Computed values

crystal	symmetry	system	functional	remark	result	lab value
WHf3S8	P-6m2, #187	-	r²SCAN+D3(BJ)	-	density of states within about 0.4 eV of the Fermi energy 0.226 states/eV per atom	-
ordered Cd0.25Zn0.75Se	Amm2, #38	-	evGW@r²SCAN	-	computed band gap 2.58 eV	Cd0.25Zn0.75Se (alloy, F-43m): band gap 2.46 eV (film, 15 K, photoluminescence)
stannite Cu2CdSnS4	-	-	PBEsol+D3(BJ)	-	volume 20.2 Å³ per atom	-
PdGeTe	Pmn21	-	r²SCAN	-	lattice constant a 3.919 Å; cell length b 5.264 Å; c lattice constant 6.346 Å; theoretical density 7.778 g/cm3; average nearest-neighbor distance ⟨dNN⟩ 2.560 Å	-
Ga3AlAsSb3	Pmm2, #25	-	PET-MAD-S 1.6 (machine-learned potential)	-	volume 27.3 Å³ per atom	-
Ir2ZnAl	P4/mmm	-	PET-OMat-S (machine-learned potential)	-	volume 13.8 Å³ per atom	-
CsRbLiInH6	P3m1, #156	-0.8% (0001) biaxial strain	GGA-PBEsol	without LO-TO splitting	highest-frequency Γ mode without LO–TO splitting 1333 cm⁻¹	-
NdTaSbO	P4/nmm, #129	-	SevenNet-l3i5 (machine-learned potential)	-	C44 46.14 GPa; Poisson's ratio νH in the Hill approximation 0.384	-
Pt4Mg3In5	P-43m, #215	-	r²SCAN+rVV10	-	density of states within about 0.4 eV of the Fermi energy 0.426 states/eV per atom	-
Co2WSi3	P-4m2, #115	-	r²SCAN	doubtful: the gap is so narrow that the bands may be inverted	me* 0.36 m_e	-
ordered Ge0.1Si0.9	Imm2, #44	-	r²SCAN0	-	computed lowest direct bandgap 2.144 eV	-
HfZrAl	Pm	-	HISS	-	density of states within about 0.4 eV of the Fermi energy 0.416 states/eV per atom; E_mix (ref. Zr2Al and Hf2Al, both P-62m) 11.78 meV atom⁻¹	-
delta-AuSn	P63/mmc	-2.4% biaxial strain in the (0001) plane	GGA-PBEsol	-	volume 21.9 Å³ per atom	unstrained AuSn (P63/mmc): volume 22.35 Å³/atom (diffraction)
SiO2	P21/c	-	HSE	-	computed band gap 7.38 eV	SiO2 (phase not stated): band gap 9.0 eV (300 K)
zinc-blende InP	F-43m, #216	+2% (110) biaxial strain	LDA+SOC	-	computed band gap 0.28 eV	unstrained InP (cubic (-43m), F-43m): band gap 1.35 eV
cubic Na3SbSe4	-	-	r²SCAN	-	volume 26.2 Å³ per atom	volume 26.38 Å³/atom (diffraction)
Lu3TlC	Pm-3m, #221	-	rev-vdW-DF2	-	volume 21.3 Å³ per atom	-
NaCu3O2	P-3m1, #164	-	AM05	-	computed lowest direct bandgap 1.209 eV	-
Ba2Lu2O5	P4/mmm, #123	-	r²SCAN+D4	-	volume 17.1 Å³ per atom	-
Co4PtNi	P6/mmm	at 6 GPa	r²SCAN	-	volume 11.5 Å³ per atom	-
AlGa3P2Sb2	C2, #5	ε_biax = -3% in the (100) plane, all other strains zero	HSE	-	computed band gap 1.66 eV	-
Sr5CaAs4P2	Amm2, #38	-	r²SCAN	-	me* 0.22 m_e	-
Ti2MoAu	Ama2, #40	-	r²SCAN	-	theoretical density 9.988 g/cm3; average nearest-neighbor distance ⟨dNN⟩ 2.585 Å; lattice constant a 5.075 Å; cell length b 7.211 Å; c lattice constant 7.063 Å; average distance from the Mo site to its 14 nearest neighbors 2.936 Å	-
SrMgAsCl	R3m, #160	-	GGA-PBEsol	-	volume 26.9 Å³ per atom	-
c-Zr3N4	I-43d, #220	ε_biax = +2% in the (001) plane, all other strains zero	HSE	-	minimum optical phonon frequency ω_min at the Γ point (imaginary modes negative) 114.3 cm⁻¹	-
HgMg3STe3	Amm2	-	GGA-PBEsol	-	formation energy -0.70 eV/atom	-
Zr3SeS5	R3, #146	-1% (0001) biaxial strain	DD-RSH-CAM	-	computed band gap 1.70 eV	-
Mo6SnPt	Pm-3, #200	-	GGA-PBEsol	-	bulk modulus K 263 GPa	-
VRuIrGa	F-43m, #216	-	MACE-MPA-0 (machine-learned potential)	-	formation energy -0.45 eV/atom	-
Sr2CuO3	Immm, #71	+2% [001] uniaxial strain	GGA-PBEsol	-	minimum optical phonon frequency ω_min at the Γ point (imaginary modes negative) 115.6 cm⁻¹	-
Hf2ZnGa	Fm-3m	-	r²SCAN	-	volume 17.9 Å³ per atom	-
Sn2PtS4Se2	C2/m, #12	+0.5% (100) biaxial strain	r²SCAN+D3(BJ)	without LO-TO splitting	highest-frequency Γ mode without LO–TO splitting 326 cm⁻¹	-